Computed values

WMoSeTe3 [P3m1] was studied in DFT (LDA), where its calculated minimum direct band gap equals 1.009 eV.
Nb2Pd3Se8 [Pbam, orthorhombic] was studied in optB88-vdW, where its calculated minimum direct band gap equals 0.590 eV.
Within HSE06@PBE, NaLiMg2F6 [Amm2] (at 5 GPa) is found to have a calculated minimum direct band gap of 9.851 eV.
InGaSc2N4 [P3m1] (on the lattice of InGaAl2N4) was studied in DFT-PBEsol, where its calculated minimum direct band gap equals 1.745 eV.
Within rev-vdW-DF2, AlCuAs2P2 [C2, monoclinic] is found to have a calculated minimum direct band gap of 1.228 eV.
Within DFT (LDA), CdI2-type hafnium diselenide is found to have a calculated minimum direct band gap of 1.334 eV. When it is measured, the smallest direct gap is 2.02 eV (1T, reflectivity).
Al3InP2As2 [Pm, monoclinic] (+2.4% biaxial strain in the (001) plane, other dimensions held) was studied in hybrid DFT (HSE06), where its calculated minimum direct band gap equals 1.746 eV.
Within revPBE+D3(BJ), Ga5SbP4As2 [Cm, monoclinic] (remark: doubtful: the gap is so narrow that the bands may be crossed or inverted) is found to have a calculated minimum direct band gap of 0.847 eV.
Within HSE06@PBE, SrPbZr2O6 [Pmm2] is found to have a calculated minimum direct band gap of 4.975 eV.
Within GLLB-SC, ZnCdS2 [P-4m2, tetragonal] (-1% biaxial strain in the (110) plane) is found to have a calculated minimum direct band gap of 2.615 eV.
Within DFT (LDA), BCT-zinc oxide is found to have a calculated minimum direct band gap of 0.735 eV. As measured, ZnO (wurtzite, P63mc) has a band gap of 3.4 eV (300 K).
ZnCa2O3 [P-6m2, hexagonal] was studied in DFT-PBEsol, where its calculated minimum direct band gap equals 1.780 eV.
Within DFT-PBEsol, rock-salt RbCl [Fm-3m] is found to have a calculated minimum direct band gap of 4.893 eV. When it is measured, the band gap is 8.3 eV.
Within mBJ, HfZnSi2O7 [C2, monoclinic] is found to have a calculated minimum direct band gap of 6.507 eV.
Within DFT (LDA), ZnMgO2 [R3m, rhombohedral] (at 4 GPa) is found to have a calculated minimum direct band gap of 1.628 eV. Measurements on ZnMgO2 (alloy, P63mc) find a band gap of 4.5 eV (film).
w-boron nitride [P63mc, hexagonal] was studied in DFT-PBEsol, where its calculated minimum direct band gap equals 8.200 eV. In experiments on BN (hexagonal (layered), P63/mmc), the smallest direct gap is 6.42 eV (film, 300 K, photocurrent excitation spectroscopy).
Within GW (G0W0 from PBE), Sc2Ge2Te5 [P-3m1, trigonal] is found to have a calculated minimum direct band gap of 1.029 eV.
Al5P3Sb2 [R3m, rhombohedral] was studied in DFT (r2SCAN), where its calculated minimum direct band gap equals 0.894 eV.
Within GLLB-SC, TiZrPbSrO6 [P4mm, tetragonal] (+3% uniaxial strain along [001], other dimensions held) is found to have a calculated minimum direct band gap of 4.168 eV.
alpha-cristobalite silica (-1% uniaxial strain along [001]) was studied in GLLB-SC, where its calculated minimum direct band gap equals 9.813 eV. Experimentally, unstrained SiO2 (P42/mnm) has an optical gap of 8.75 eV (single crystal, 290 K, optical absorption threshold).
trigonal tellurium (-0.75% biaxial strain in the (10-10) plane) was studied in GW (G0W0 from PBE), where its calculated minimum direct band gap equals 0.516 eV. In the lab, unstrained Te (P3121) shows a band gap of 0.33 eV (298 K).
tetragonal hafnium oxide (at 5 GPa) was studied in HSE06@PBE, where its calculated minimum direct band gap equals 6.560 eV. Experiment gives HfO2 (phase not stated) at ambient pressure a smallest direct gap of 5.9 eV.
Within DFT-PBEsol, a two-dimensional crystal of GST124 is found to have a calculated minimum direct band gap of 0.803 eV.
Sn2Zr2SrBa3O12 [I4mm, tetragonal] was studied in hybrid DFT (HSE06), where its calculated minimum direct band gap equals 4.115 eV.